Zr3N2O3 in Cmcm, -0.5% uniaxial strain along [001] by DFT (PBEsol) → mean atomic volume 14.1 Å3/atom
tetragonal intermetallic GaSn in #119 by DFT (PBEsol) → mean atomic volume 22.5 Å3/atom
Sn7ZnO8 in Pmm2, -1% biaxial strain in the (001) plane by PBE+D3(BJ) → mean atomic volume 17.2 Å3/atom
rhombohedral TlYS$_{2}$ (thallium yttrium sulfide) in #166 by DFT (PBE) → mean atomic volume 26.6 Å3/atom
orthorhombic CsGe (cesium germanide) in #63 by SevenNet-0 (machine-learned potential) → mean atomic volume 40.7 Å3/atom [measured: CsGe (P-43n): volume = 39.77 Å³/atom (296 K, diffraction)]
trigonal CdHgTe$_{2}$ (cadmium mercury telluride) in #156, at 1 GPa by MACE-MPA-0+D3(BJ) (machine-learned potential) → mean atomic volume 34.3 Å3/atom
orthorhombic Si$_{2}$GeSn in #25 by PET-MAD-S 1.6 (machine-learned potential) → mean atomic volume 24.1 Å3/atom
hexagonal Pb$_{3}$BPO$_{3}$ in #194 by SevenNet-0 (machine-learned potential) → mean atomic volume 18.6 Å3/atom
rhombohedral Rb$_{4}$LiF$_{5}$ (rubidium lithium fluoride) in #166 by WC → mean atomic volume 19.3 Å3/atom
orthorhombic Li$_{3}$VO$_{4}$ (lithium vanadium oxide) in #62, +1.5% uniaxial strain along [001] by r2SCAN meta-GGA → mean atomic volume 10.8 Å3/atom [measured: unstrained Li3VO4 (Pmn21): volume = 10.65 Å³/atom (diffraction)]
tetragonal WO$_{3}$ in #129, -0.5% biaxial strain in the (100) plane by DFT (PBEsol) → mean atomic volume 13.9 Å3/atom [measured: unstrained WO3 (P4/nmm): volume = 13.83 Å³/atom (diffraction)]
TmCo3As3 in Pnma, orthorhombic by DFT (PBE) → mean atomic volume 16.3 Å3/atom
orthorhombic HAlO$_{2}$ in #31, at 2.5 GPa by DFT (PBE) → mean atomic volume 7.1 Å3/atom [measured: HAlO2 (Pmn21) at ambient pressure: volume = 7.05 Å³/atom (diffraction)]
tetragonal Sr$_{2}$ZrSnO$_{6}$ (strontium zirconium tin oxide) in #83, +2% biaxial strain in the (001) plane by rigid-ion Morse (force field) → mean atomic volume 14.2 Å3/atom
monoclinic Ga$_{3}$Al$_{3}$N$_{2}$P$_{4}$ in #8, -0.8% biaxial strain in the (010) plane by SevenNet-0+D3(BJ) (machine-learned potential) → mean atomic volume 17.1 Å3/atom
RuAl2 in I4/mmm by DFT (PBE) → mean atomic volume 14.0 Å3/atom